crystal & space group & method & remark & atomic volume [A^3/atom] & experiment \\
\hline
InGaAlAs3 & Pm & PET-OMat-S+D3(BJ) (machine-learned potential) & - & 24.6 & - \\
antiperovskite TlY$_{3}$C & - & optB88-vdW & - & 23.5 & - \\
In$_{3}$P$_{2}$As & Cm, #8 & MACE-MPA-0 (machine-learned potential) & - & 27.6 & - \\
Al3Ga2P3As2 & Cm & GFN1-xTB (tight binding) & - & 22.0 & - \\
calcite-type CdCO$_{3}$ & - & PBE+D3 & - & 11.9 & volume 11.39 Å³/atom (diffraction) \\
In2PSb & P3m1 & PET-OMAD-S+D3(BJ) (machine-learned potential) & - & 28.8 & - \\
SrCa2Ga3Ge3H3 & R3 & PBEsol & - & 17.5 & - \\
cubic MgNaF$_{3}$ & - & PBE & - & 12.3 & MgNaF3 (Pnma): volume 11.15 Å³/atom (25 K, diffraction) \\
SbAsO$_{4}$ & P2$_{1}$/m, #11 & PBE+D3(BJ) & - & 14.9 & volume 14.65 Å³/atom (diffraction) \\
ordered AlP$_{0.5}$As$_{0.5}$ & R3m, #160 & PBEsol & - & 21.7 & - \\
C40 NbSi$_{2}$ & P6$_{2}$22, #180 & PET-OMat-S (machine-learned potential) & - & 14.8 & volume 14.60 Å³/atom (diffraction) \\
AuNa & Pm$\bar{3}$m, #221 & r²SCAN & - & 20.7 & - \\
ordered InAs$_{0.5}$Sb$_{0.5}$ & P3m1, #156 & PBE & - & 33.1 & - \\
NiCo$_{2}$ & P$\bar{3}$m1, #164 & MEAM (force field) & - & 11.0 & - \\
HfMgCaGe$_{2}$ & Cmmm, #65 & PBE & - & 21.4 & - \\
Ti$_{2}$ZrHfO$_{8}$ & Pmmm, #47 & r²SCAN & - & 11.6 & - \\
O3-TiNaO$_{2}$ & - & PBE & - & 10.8 & - \\
ordered Ge$_{0.75}$Si$_{0.25}$ & Imm2, #44 & r²SCAN & - & 22.0 & - \\
PbF2 & Fm-3m & PBE & - & 18.0 & volume 18.02 Å³/atom (diffraction) \\
Sc3AlN4 & C2/m & PET-OMAD-S (machine-learned potential) & - & 10.5 & - \\
WZ AlAs & - & LDA & - & 22.4 & AlAs (F-43m): volume 22.67 Å³/atom (diffraction) \\
ordered In$_{0.5}$Ga$_{0.5}$Te & R$\bar{3}$m, #166 & PBE & - & 28.5 & - \\
GaIn$_{5}$SbAs$_{5}$ & Cm, #8 & r²SCAN & - & 28.5 & - \\
BaClBr & P4/nmm, #129 & PBE & - & 33.3 & - \\
ordered In$_{0.5}$Ga$_{0.5}$As & Cm, #8 & PBE & - & 26.7 & - \\
In$_{2}$Pt$_{10}$AsP & Pmmm, #47 & PBEsol & - & 15.9 & - \\
ordered AlP$_{0.25}$Sb$_{0.75}$ & I$\bar{4}$2m, #121 & PBEsol & - & 26.8 & - \\
Sc$_{3}$BSn & Pm$\bar{3}$m, #221 & LDA & - & 18.8 & volume 19.10 Å³/atom (diffraction) \\
GaAlBi$_{2}$O$_{6}$ & R3, #146 & r2SCAN+rVV10 & - & 11.5 & - \\
corundum-type In$_{2}$O$_{3}$ & - & r²SCAN & - & 12.8 & volume 12.61 Å³/atom (diffraction) \\
ordered Hf$_{0.75}$Ti$_{0.25}$O$_{2}$ & I$\bar{4}$2m, #121 & SevenNet-l3i5 (machine-learned potential) & - & 11.1 & - \\
Pb$_{2}$Si$_{4}$C$_{5}$Ge & Cm, #8 & PBEsol & doubtful: a reported test of magnetic order or of stability may not show what is said of it & 17.3 & - \\